Simulation summary

DFT (r2SCAN) predicts that CaMg2NBi in P4/mmm has a formation energy of -0.82 eV atom⁻¹. EAM (force field) predicts that MgCuAl in Imma (at 20 gigapascals) has a volume of 14.2 Å³ per atom. PBEsol+DMFT gives Ta2NbAl9 in Fmmm a calculated band gap E_g of 0.00 eV. PET-OMAD-S (machine-learned potential) gives Ti3TaAl4 in C2/m a formation energy of -0.37 eV atom⁻¹. As measured, Cu2ZnGeSe4 (phase not stated) has a band gap of 1.63 eV (direct). hybrid DFT (HSE06) predicts that stannite Cu2ZnGeSe4 in I-42m has a calculated band gap E_g of 0.87 eV. DFT (PBEsol) gives RhAl3 in Cmcm an electrical resistivity at 300 K of 13.5 uOhm cm. DFT (r2SCAN) predicts that TaPt in Pmma (-1% uniaxial strain along [001]) has a density of states N(E) averaged over approximately E_F ± 0.2 eV of 0.768 states/eV per atom, an average band velocity magnitude at E_F of 4.071 10⁵ m/s, an E(ε) − E(0) of 1.735 meV atom⁻¹ and a σ_uniaxial (tensile > 0) of -3.615 GPa. hybrid DFT (HSE06) gives Ca2AlSi3 in Imm2 a calculated band gap E_g of 0.00 eV. DFT (PBEsol) gives Ti3Ir2Ga3 in P-62m (using the Ti3Co2Ga3 cell parameters) (remark: without LO-TO splitting) a highest optical phonon frequency at Γ of 367 cm⁻¹. vdW-DF3-opt2 gives Hf2Si in P63/mmc a density of states N(E) averaged over approximately E_F ± 0.2 eV of 0.458 states/eV per atom. DFT (r2SCAN) gives Ca2H2BrI in P4mm a density ρ of 3.593 g cm⁻³, a mean nearest-neighbor separation of 2.598 angstrom, an a of 3.932 angstrom, a lattice parameter c of 8.640 angstrom and an average distance from the Ca site to its 4 nearest neighbors of 2.333 angstrom. As measured, NaGaO2 (Pna21) has a volume of 13.12 Å³/atom (diffraction). DFT-LDA predicts that NaGaO2 in I-42d has a volume of 12.4 Å³ per atom. DFT (PBEsol) predicts that Ag3Al5 in Cmm2 (remark: without LO-TO splitting) has a highest optical phonon frequency at Γ of 312 cm⁻¹. DFT (r2SCAN) gives TiV3In2C2 in P3m1 an electrical resistivity at 300 K of 47.2 uOhm cm. DFT (r2SCAN) predicts that Ag2NbAsO6 in P-1 has a volume of 14.4 Å³ per atom. hybrid DFT (HSE06) predicts that Ga4BP5 in R3m has an electron effective mass of 0.24 m0. SevenNet-l3i5 (machine-learned potential) gives NaBi2TaO6 in R3 a Voigt–Reuss–Hill shear modulus of 26.17 GPa, an aggregate Young's modulus Y (VRH) of 68.84 GPa, a C11 of 127.8 GPa, a C12 of 84.88 GPa, a C13 of 26.21 GPa and a C33 of 75.87 GPa. DFT (PBEsol) gives AlB3N4 in P-4m2 a lowest zone-center optical phonon frequency (negative if imaginary) of 277.2 cm⁻¹, an orientation-averaged phonon thermal conductivity at 300 K of 229.8 W/mK, a κ_L perpendicular to c at 300 K of 270.0 W/mK, a c-axis lattice thermal conductivity at 300 K of 149.5 W/mK and a direction-averaged lattice contribution to the thermal conductivity at 300 K with every element isotopically pure of 254.7 W/mK. Experimentally, unstrained MnCu2Al (Fm-3m) has a saturation moment per atom of 1.02 μB (0 K). DFT-LDA gives MnCu2Al in Fm-3m (on the lattice of MnNi2Al) a total magnetic moment per atom of 0.78 μB per atom. DFT (PBEsol) gives NiRu3Cu8 in P-3m1 (remark: without LO-TO splitting) a highest optical phonon frequency at Γ of 266 cm⁻¹. hybrid DFT (HSE06) predicts that SbAlO2S in P4mm has a density ρ of 4.849 g cm⁻³, a mean nearest-neighbor separation of 2.054 angstrom, an a of 3.660 angstrom, a lattice parameter c of 5.439 angstrom and an average distance from the Sb site to its 4 nearest neighbors of 2.285 angstrom. GW (G0W0 from HSE06) predicts that KNbF6 in Fm-3m has a calculated band gap E_g of 11.33 eV. SevenNet-l3i5 (machine-learned potential) predicts that NbZrN in P4/nmm has a volume of 14.8 Å³ per atom. N12 predicts that AuAgCl6 in R-3 (-1.5% biaxial strain in the (0001) plane, other dimensions held) has a lowest zone-center optical phonon frequency (negative if imaginary) of 71.48 cm⁻¹. DFT (r2SCAN) predicts that LaGaSe2 in P21 (at 2 gigapascals) (remark: without LO-TO splitting) has a highest optical phonon frequency at Γ of 233 cm⁻¹. As measured, HfN (Fm-3m) has a volume of 11.53 Å³/atom (diffraction). vdW-DF-cx predicts that B1 HfN has a volume of 11.5 Å³ per atom. hybrid DFT (HSE06) predicts that Ca2InGaN2 in P4mm (at 9 gigapascals) has a lowest zone-center optical phonon frequency (negative if imaginary) of 120.1 cm⁻¹. mBEEF gives Cs2TeCl4Br2 in I4/mmm a volume of 36.2 Å³ per atom. DFT (r2SCAN) predicts that Ga3AlP2N2 in Pmm2 has a volume of 15.3 Å³ per atom. r2SCAN-L predicts that rock-salt InP (-2.25% [111] uniaxial strain) has a density of states N(E) averaged over approximately E_F ± 0.2 eV of 0.527 states/eV per atom, an average band velocity magnitude at E_F of 6.540 10⁵ m/s, an E(ε) − E(0) of 3.143 meV atom⁻¹ and a σ_uniaxial (tensile > 0) of -2.058 GPa. DFT (r2SCAN) gives TiCuAl5 in P4/mmm a volume of 15.7 Å³ per atom. DFT-LDA predicts that Fe6MnPdB4 in Amm2 (remark: doubtful: it includes the strain energy of another functional's geometry) has a formation energy of -0.24 eV atom⁻¹.